Simulation summary

With B3LYP, we obtain for the point defect Zn_Cd in Cd2Sn2PAs3 (C2, No. 5) (site fraction 1/8) a calculated widest band gap in the vicinity of the Fermi level of 0.510 eV and a calculated gap between the highest occupied and lowest unoccupied levels of 0.510 eV.
With HSE06+D3(BJ), we obtain for VW2TaS8 (P3m1, No. 156) a density of states N(E) averaged over approximately EF ± 0.4 eV of 0.099 states/eV per atom, a near-EF spin polarization of -13.52 % and a largest single-site spin moment (m_max) of 1.177 Bohr magnetons.
Calculations on the (11-20) surface of BaZn2Al (R3m, No. 160) (film thickness 6.5 Å) with vdW-DF-cx yield a surface energy per unit area of 1.03 J/m².
Calculations on the (110) surface of Ra2PbTeO6 (Fm-3m, No. 225) (film thickness 9.2 Å) with DFT-PBEsol yield a surface energy per unit area of 0.72 J/m².
With DFT-PBEsol, we obtain for C substituting for N (site 5 of 8) in Cr2TiNbN4 (P1) (1 in 16) a ΔE_sub of 1.34 eV.
With DFT-r2SCAN, we obtain for the (11-20) surface of Hf2ZrNbN4 (P-6m2, No. 187) (film thickness 7.7 Å) a surface energy per unit area of 2.46 J/m².
With DFT-HSE06, we obtain for the (110) surface of NbRu3Ge2 (P4/mmm) (8.5 Å film) (remark: doubtful: it includes the strain energy of another functional's geometry) a surface energy per unit area of 1.68 J/m².
With DFT-r2SCAN, we obtain for P substituting for C (site 3 of 3) in Ta3Mo5C4N4 (Cm) (1 in 8) an a of 10.18 Å, a lattice parameter b of 5.902 Å, a length of lattice vector c of 5.780 Å, an avg. dopant–NN distance (6 neighbors) of 2.341 Å and a relative change in mean atomic volume of 2.572 %.
Calculations on La6AlTe2 (P-62m, No. 189) with MS-PBEl yield a density of states N(E) averaged over approximately EF ± 0.2 eV of 1.241 states/eV per atom.
With DFT (LDA), we obtain for the (100) surface of Sr2CdSb2 (Cmc21, No. 36) (film thickness 9.5 Å) an E_vac − E_CBM of 3.52 eV.
With DFT-PBEsol, we obtain for the (110) surface of Pd5Ge (C2/m, No. 12) (film thickness 8.9 Å) a WF of 5.10 eV.
Calculations on MnCo3Ni6 (P21/m, No. 11) with DFT-HSE06 yield a calculated Eg of 0.00 eV.
Calculations on the (001) surface of InP (P42/mnm, No. 136) (film thickness 14.6 Å) with Vashishta (force field) yield a surface energy per unit area of 0.54 J/m². When InP (F-43m) is measured, the surface energy is 0.86 J/m² ((110) face, fracture surface energy).
With HSEsol+SOC, we obtain for the (100) surface of TaNbPd (P4/nmm, No. 129) (film thickness 8.2 Å) a calculated Eg of 0.00 eV.
Calculations on Heusler TiFe2Ga with DFT (LDA) yield a mean atomic volume of 11.5 Å³ per atom. Measurements on it find a volume of 12.54 Å³/atom (diffraction).
Calculations on TaWMoP3 (P-6m2, No. 187) with HISS yield a density of states N(E) averaged over approximately EF ± 0.4 eV of 0.335 states/eV per atom.
With HSE12s, we obtain for the neutral point defect Ag_i in Ca5Ag (C2/m, No. 12) (supercell of 36 atoms) a density of states N(E) averaged over approximately EF ± 0.4 eV of 0.824 states/eV per atom.
Calculations on MoNi5 (P-62m, No. 189) with DFT-HSE06 yield a density of states N(E) averaged over approximately EF ± 0.2 eV of 0.643 states/eV per atom.
Calculations on the point defect Ta_Mo in MoAgCl6 (R-3, No. 148) (site fraction 1/4) with DFT (LDA) (remark: doubtful: it includes the strain energy of another functional's geometry) yield a ΔE_sub of -2.76 eV.
Calculations on the (010) surface of BaZnIn (C2/m, No. 12) (film thickness 5.0 Å) with DFT-HSE06 yield a WF of 2.61 eV.
With r²SCAN+rVV10, we obtain for the (110) surface of Sr4Mg3Al (P4/mmm) (14.3 Å film) a density of states N(E) averaged over approximately EF ± 0.2 eV of 0.827 states/eV per atom.
With DFT-r2SCAN, we obtain for the (110) surface of YAu3Ga2 (C2/m, No. 12) (film thickness 8.5 Å) a density of states N(E) averaged over approximately EF ± 0.2 eV of 0.434 states/eV per atom.
Calculations on a (110) film of Pt4Pd5Zn4 (about 14 Å thick (on the ordered crystal's own axes)) with DFT-PBEsol yield an a of 3.968 Å, a lattice parameter b of 13.65 Å, a mean NN distance of 2.596 Å and a geometric thickness (center to center of the outermost atoms) of 12.78 Å.
Calculations on W3Cr (Fm-3m, No. 225) with DFT-r2SCAN yield an a of 6.202 Å.